NaCrHfO4 [Imma, No. 74] was studied in r²SCAN+U shifted to the HSE06 gap, where its long-wavelength index of refraction equals 1.91, its ε∞ equals 3.65, its index of refraction n for 589 nm light equals 1.95, its long-wavelength Δn equals 0.016, its birefringence value (Δn) at λ = 589 nm equals 0.016 and its Abbe coefficient equals 37. Within r²SCAN+rVV10, Tl2BiP2S7 [C2/c, No. 15] is found to have a bulk-to-shear modulus ratio of 2.30, a P-wave velocity VP of 2.66 km s⁻¹, a speed of sound (transverse waves) of 1.39 km s⁻¹, an average speed of sound of 1.56 km s⁻¹, a θD of 158 K and a minimum lattice thermal conductivity κ_min of 0.35 W/(m K). CsScV2S7 [C2, No. 5] was studied in r²SCAN + spin-orbit coupling, where its r²SCAN bandgap including SOC equals 1.55 eV. Within r2SCAN meta-GGA, Li2ZrTeO6 [R3, No. 146] is found to have an incompressibility of 134 GPa. weberite-type La3TaO7 was studied in r2SCAN meta-GGA, where its incompressibility equals 130 GPa. Within r²SCAN+rVV10, Rb2NaInP2 [Ibam, No. 72] is found to have a cell volume per atom of 28.6 Å3/atom. Within r²SCAN+U, SrMg14NiO16 [P4/mmm, No. 123] is found to have an E_form of -2.84 eV atom⁻¹. C20H14F2N2 [P21/c] was studied in r²SCAN+rVV10 shifted to the HSE06 gap, where its long-wavelength index of refraction equals 2.02, its ε∞ equals 4.08, its index of refraction n for 589 nm light equals 2.37, its long-wavelength Δn equals 0.957, its birefringence value (Δn) at λ = 589 nm equals 1.649 and its absorption threshold for vertical transitions at α = 1 μm⁻¹ equals 2.50 eV. Within r²SCAN shifted to the HSE06 gap, Cs2Sb2O5 [P1, No. 1] is found to have a n(589 nm) nearly ⊥ ab of 1.78, a n(589 nm) at 28° from the b axis of 1.80 and a refractive index for 589 nm light polarised at an angle of 5° to the a-axis of 1.86. Within r²SCAN+rVV10 shifted to the HSE06 gap, SrAs3 (strontium triarsenide) [C2/m, No. 12] is found to have a long-wavelength index of refraction of 3.55, an ε∞ of 12.6, an index of refraction n for 589 nm light of 4.08, a long-wavelength Δn of 0.539, a birefringence value (Δn) at λ = 589 nm of 0.365 and an absorption threshold for vertical transitions at α = 1 μm⁻¹ of 1.03 eV. The 119Sn Mössbauer spectrum of SrPd7Sn2P2 [C2/m] was studied in r2SCAN meta-GGA, where its tin isomer shift referenced to SnO2 or CaSnO3 equals 2.01 mm/s, its quadrupole splitting ΔEQ of Sn equals 1.26 mm/s, its principal component of the electric field gradient at the tin site equals -15.2 ×10²¹ V/m² and its EFG asymmetry parameter η at the Sn site equals 0.02. FeCo4 [I4/mmm, No. 139] was studied in r2SCAN meta-GGA, where its Bader partial charge averaged over Fe sites equals 0.26 e and its Bader partial charge averaged over Co sites equals -0.07 e. Within r2SCAN meta-GGA, Sc4NiIn12 [Im-3m, No. 229] is found to have an occupation n_5p per In atom of 2.1 and a centroid of the occupied In 5p PDOS (EF = 0) of -3.60 eV. β-Y2NCl3 [C2/m, No. 12] was studied in r2SCAN meta-GGA, where its m*h,b equals 0.90 m_e. Within r2SCAN meta-GGA, PbNb5Se8 [C2/m] is found to have an elastic stiffness constant C11 of 113 GPa, an elastic stiffness constant C12 of 36.6 GPa, an elastic stiffness constant C13 of 43.3 GPa, an elastic stiffness constant C22 of 157 GPa, an elastic stiffness constant C23 of 52.2 GPa and an elastic stiffness constant C33 of 127 GPa. IrPdSi [Pnma] was studied in r2SCAN meta-GGA, where its incompressibility equals 217 GPa. Sb3NS3 [P63/m, No. 176] was studied in r²SCAN+rVV10, where its E above hull equals 103 meV atom⁻¹, its crystal binding energy relative to isolated atoms equals 3.33 eV atom⁻¹, its crystal density equals 4.53 g cm⁻³ and its formation enthalpy with spin-orbit coupling equals -0.121 eV atom⁻¹. EuBiW2O9 [Pnma, No. 62] was studied in r2SCAN meta-GGA, where its cell volume per atom equals 14.1 Å3/atom. Experiment gives it a volume of 13.99 Å³/atom (293 K, diffraction). Cs2CeAcS4 [P2/m, No. 10] was studied in r²SCAN+rVV10 shifted to the HSE06 gap, where its index of refraction at 589 nm for light polarized perpendicular to the ab-plane equals 1.97, its refractive index nb at 589 nm equals 2.03 and its refractive index na at 589 nm equals 2.04. SrNbO2N (strontium niobium oxynitride) [Ima2, No. 46] was studied in r2SCAN meta-GGA, where its crystal density equals 5.59 g cm⁻³. Within r2SCAN meta-GGA, MnAu5Bi [P4/mmm, No. 123] is found to have a rigidity modulus of 23.0 GPa, an E-modulus of 64.4 GPa, a Poisson's ratio ν of 0.40, a crystal density of 14.7 g cm⁻³, a bulk modulus −V(∂P/∂V) of 107 GPa and a universal elastic anisotropy index of 0.50. Na3NbO4 (sodium orthoniobate) [C2/m, No. 12] was studied in r2SCAN meta-GGA, where its occupation n_4d per Nb atom equals 2.6, its occupied Nb 4d band center relative to the valence band maximum equals -2.90 eV, its occupation n_2p per O atom equals 5.0 and its occupied O 2p band center relative to the valence band maximum equals -1.44 eV. Within r²SCAN+rVV10, KSnBi [P63mc, No. 186] is found to have an electron density-of-states effective mass of 0.18 m_e, a Nc at 300 K of 1.9e+18 per cm³, an E_CB2 − E_CB1 of 0.47 eV, an effective hole mass of 0.21 m_e, a mh* (DOS) of 0.69 m_e and a valence band effective density of states Nv at 300 K of 1.5e+19 per cm³. Within r²SCAN+U+rVV10, Rb3Mn2SnCl9 [P-3m1, No. 164] is found to have a Bader partial charge averaged over Rb sites of 0.89 e, a Bader partial charge averaged over Mn sites of 1.46 e, a Bader partial charge averaged over Sn sites of 1.36 e and a Bader partial charge averaged over Cl sites of -0.77 e.